Computed values

Q: What does DFT (r2SCAN) give for tetragonal YC2 (I4/mmm) (+1% uniaxial strain along [110])?
A: The lattice constant a is 3.691 Å, the lattice constant c is 6.181 Å, the density is 4.454 g/cm³, the mean distance to the nearest neighbour is 1.677 Å, the shortest distance from Y to its first shell of neighbours is 2.444 Å and the longest distance from Y to its first shell of neighbours is 2.704 Å.
In experiments on unstrained YC2 (CaC2 type, I4/mmm), a = 3.664, c = 6.169 Å (297 K, neutron diffraction) and the density is 4.528 g/cm³.

Task: estimate the DFT (r2SCAN) result for Ga4NP2As (No. 115).
Answer: lattice constant a 3.743 Å, lattice constant c 10.42 Å, density 4.889 g/cm³ and mean distance to the nearest neighbour 2.249 Å

Task: estimate the DFT (r2SCAN) result for InZnSc2 (No. 225).
Answer: lattice constant a 6.894 Å, density 5.475 g/cm³ and mean distance to the nearest neighbour 2.985 Å

Task: estimate the r2SCAN+D3(BJ) result for Ti2HfS6 (No. 162) ((0001) plane strained biaxially by -0.5%).
Answer: lattice constant a 6.005 Å, lattice constant c 5.772 Å, density 4.299 g/cm³, mean distance to the nearest neighbour 2.437 Å, shortest distance from S to its first shell of neighbours 2.428 Å and longest distance from S to its first shell of neighbours 2.511 Å

Q: What does DFT (r2SCAN) give for CdCa2O3 (No. 164)?
A: The lattice constant a is 3.396 Å, the lattice constant c is 8.173 Å, the density is 4.893 g/cm³ and the mean distance to the nearest neighbour is 2.379 Å.

Task: estimate the DFT (r2SCAN) result for In2Al3PAs4 (I-4m2) (at 2 GPa).
Answer: lattice constant a 4.066 Å, lattice constant c 28.77 Å, density 4.478 g/cm³, mean distance to the nearest neighbour 2.459 Å, shortest distance from In to its first shell of neighbours 2.589 Å and longest distance from In to its first shell of neighbours 2.591 Å

Task: estimate the DFT (r2SCAN) result for AgLa5S8 (No. 82).
Answer: lattice constant a 8.703 Å, lattice constant c 8.794 Å, density 5.279 g/cm³ and mean distance to the nearest neighbour 2.877 Å

Task: estimate the DFT (r2SCAN) result for Pb3Ca2O8 (No. 12).
Answer: lattice constant a 11.55 Å, lattice constant b 6.624 Å, lattice constant c 5.554 Å, density 6.947 g/cm³, mean distance to the nearest neighbour 2.195 Å and β of the conventional cell 111.0 °

Task: estimate the DFT (r2SCAN) result for HfZrGe2O8 (I-4m2).
Answer: lattice constant a 6.692 Å, lattice constant c 6.267 Å, density 6.426 g/cm³, mean distance to the nearest neighbour 1.806 Å and mean distance from Ge to its 4 nearest neighbours 1.742 Å

Task: estimate the DFT (r2SCAN) result for ordered Ba0.25Sr0.75O (No. 221).
Answer: lattice constant a 5.272 Å, density 5.261 g/cm³, mean distance to the nearest neighbour 2.636 Å and mean distance from Sr to its 6 nearest neighbours 2.636 Å

Task: estimate the hybrid DFT (HSE06) result for β-beryllium nitride ((0001) plane strained biaxially by +2.4%).
Answer: lattice constant a 2.896 Å, lattice constant c 9.618 Å, density 2.617 g/cm³, mean distance to the nearest neighbour 1.693 Å, shortest distance from Be to its first shell of neighbours 1.653 Å and longest distance from Be to its first shell of neighbours 1.833 Å
When unstrained Be3N2 (P63/mmc) is measured, a = 2.841, c = 9.693 Å (diffraction). When unstrained Be3N2 (β, hexagonal, P63/mmc) is measured, the density is 2.71 g/cm³ (theoretical (X-ray) density).

Q: What does DFT (r2SCAN) give for Pt2PdSrO6 (No. 65) ((100) plane strained biaxially by +4.5%)?
A: The lattice constant a is 7.097 Å, the lattice constant b is 10.88 Å, the lattice constant c is 3.364 Å, the density is 8.698 g/cm³, the mean distance to the nearest neighbour is 2.076 Å and the shortest distance from Pd to its first shell of neighbours is 2.061 Å.

Q: What does DFT (r2SCAN) give for AlGa2As3 (No. 119) ((001) plane strained biaxially by -1%)?
A: The lattice constant a is 3.974 Å, the lattice constant c is 17.13 Å, the density is 4.803 g/cm³, the mean distance to the nearest neighbour is 2.445 Å, the shortest distance from As to its first shell of neighbours is 2.445 Å and the longest distance from As to its first shell of neighbours is 2.450 Å.

Q: What does r2SCAN+D3(BJ) give for SnHf2S2Se4 (No. 156)?
A: The lattice constant a is 3.729 Å, the lattice constant c is 18.35 Å, the density is 6.431 g/cm³, the mean distance to the nearest neighbour is 2.626 Å, the shortest distance from Se to its first shell of neighbours is 2.661 Å and the longest distance from Se to its first shell of neighbours is 2.681 Å.

Task: estimate the DFT (r2SCAN) result for FeSi-type AlPt ((111) plane strained biaxially by +1.6%).
Answer: lattice constant a 4.907 Å, density 12.49 g/cm³, mean distance to the nearest neighbour 2.603 Å, shortest distance from Al to its first shell of neighbours 2.597 Å, longest distance from Al to its first shell of neighbours 2.659 Å and strain normal to the (111) plane -1.470 %
Experimentally, unstrained AlPt (FeSi type, P213) has a = 4.863 Å (powder XRD with LaB6 standard). Experimentally, unstrained AlPt (P213) has a density of 12.8 g/cm³ (X-ray).

Task: estimate the DFT (r2SCAN) result for Bi3GaHf2 (No. 115) ((001) plane strained biaxially by -1.5%).
Answer: lattice constant a 3.986 Å, lattice constant c 8.910 Å, density 12.36 g/cm³, mean distance to the nearest neighbour 2.958 Å, shortest distance from Ga to its first shell of neighbours 2.819 Å and longest distance from Ga to its first shell of neighbours 3.035 Å